Computed values

According to r2SCAN, monoclinic Na2CO3 (-0.75% biaxial strain parallel to (001)) has a calculated band gap Eg of 4.85 eV.
At the MACE-MPA-0 (machine-learned potential) level, ZrP2 (space group Pnma, #62) (-0.5% uniaxial strain parallel to [010]) shows an energy relative to the unstrained structure of 0.264 meV per atom and a σ_uniaxial (tensile > 0) of -1.039 GPa.
According to PET-OMAD-S (machine-learned potential), Ga3In3PSb5 (space group Cm, #8) has an average volume per atom of 29.8 Å^3/atom.
At the PET-OMat-S (machine-learned potential) level, Cd2SeTe (space group P3m1, #156) (+0.8% biaxial strain parallel to (0001)) shows an energy relative to the unstrained structure of 0.908 meV per atom and an average in-plane normal stress (+ tensile, − compressive) of 0.537 GPa.
According to PBEsol, RuFe2Pd (space group P4/mmm) (remark: doubtful) has an a-axis length of 3.010 angstrom, a unit-cell edge length c of 5.713 angstrom, a ρ of 10.24 g/cm³, a mean nearest-neighbor separation of 2.550 angstrom, a shortest Pd nearest-neighbour distance of 2.590 angstrom and a longest Pd–X distance (X = first-shell neighbor) of 3.010 angstrom.
According to PBE, Pb2Mo (space group P6_222, #180) has a bulk modulus B0 of 90 GPa.
At the PBEsol level, VTaO4 (space group Pnc2) (remark: doubtful) shows a maximum site-projected spin moment of 1.432 μ_B.
According to AM05, Sr2TiNbO6 (space group I4/m) has an average volume per atom of 12.5 Å^3/atom.
At the PET-OMat-S (machine-learned potential) level, In4PAs3 (space group R3m, #160) shows a bulk modulus B0 of 50 GPa.
At the PET-OMAD-S (machine-learned potential) level, TlZnScC2 (space group P-4m2, #115) (at 5 GPa) shows an average volume per atom of 15.3 Å^3/atom.
According to PBEsol, ZrN (space group P6_3/mmc, #194) (+0.5% uniaxial strain parallel to [0001]) has a DOS within ~0.2 eV of EF of 0.383 states/eV per atom, a ⟨vF⟩ of 4.596 10⁵ m/s, an energy relative to the unstrained structure of 0.531 meV per atom and a σ_uniaxial (tensile > 0) of 2.615 GPa.
In the lab, unstrained SiC (α, P63mc) shows a hole mass of 1 m_e (weighted average). At the PBE level, 8H-SiC (+1.6% biaxial strain parallel to (0001)) shows a harmonic mean of the directional hole effective masses of 0.499 m_e and an average in-plane normal stress (+ tensile, − compressive) of 8.626 GPa.
According to PBEsol, Zn2LiK3S4 (space group Imm2, #44) (at 5 GPa) has a calculated band gap Eg of 1.54 eV.
At the PBEsol level, Ruddlesden-Popper SnSr2O4 (space group I4/mmm, #139) (+1.6% biaxial strain parallel to (110)) shows an electron effective mass of 0.34 m_e.
As measured, SnO2 (cassiterite, P42/mnm) has a density of 7.02 g/cm³. At the PBE level, cubic fluorite SnO2 shows a ρ of 7.357 g/cm³, a mean nearest-neighbor separation of 2.227 angstrom, an a-axis length of 5.143 angstrom and a shortest Sn–X distance (X any atom) of 2.227 angstrom.
According to PET-OMat-S (machine-learned potential), RuNbN2 (space group P-6, #174) (at 1.5 GPa) has an average volume per atom of 11.2 Å^3/atom.
In experiments on Si0.5Ge0.5 (alloy, amorphous), the optical gap is 1.43 eV (film, hydrogenated a-Si,Ge:H, about 50 at.% Ge, magnetron sputtered, Tauc plot). At the HSE06@PBE level, zinc-blende SiGe (space group F-43m) (at 6 GPa) shows a calculated band gap Eg of 0.96 eV.
According to WC, Co3Fe5 (space group Im-3m, #229) (+1.6% biaxial strain parallel to (001)) has a DOS within ~0.2 eV of EF of 0.494 states/eV per atom, a spin polarisation in the vicinity of the Fermi level of -32.04 % and a maximum site-projected spin moment of 2.691 μ_B.
At the PBEsol level, Co2RuSi6 (space group P-3m1, #164) shows a formation enthalpy of -0.50 eV atom⁻¹.
When K4HgP2 (R-3m) is measured, the highest zone-centre phonon is 341 cm⁻¹ (powder, far-infrared absorption). According to PBEsol, K4HgP2 (space group R-3m) (remark: without LO-TO splitting) has a highest optical phonon frequency at Γ of 329 cm-1.
At the PBE level, Sc2CdO4 (space group Fd-3m, #227) shows a bulk modulus B0 of 140 GPa.
At the LAK level, Zn3Ca2O5 (space group R3m, #160) (remark: doubtful: it includes the strain energy of another functional's geometry) shows a formation enthalpy of -2.19 eV atom⁻¹.
According to PBE, an isolated sheet of ZrCl (biaxially strained in plane by +0.8%) has a calculated band gap Eg of 0.00 eV.
In the lab, unstrained Se (trigonal selenium, P3121) shows a highest zone-centre phonon of 237 cm⁻¹ (single crystal, A1, Raman). According to PET-MAD-S 1.6+D3(BJ) (machine-learned potential), trigonal Se ((0001) biaxial strain, ε∥ = +1.6%, ε⊥ = 0) (remark: doubtful: it relaxed to a cell whose proportions differ from the given one's by over 8%; without LO-TO splitting) has a highest optical phonon frequency at Γ of 224 cm-1.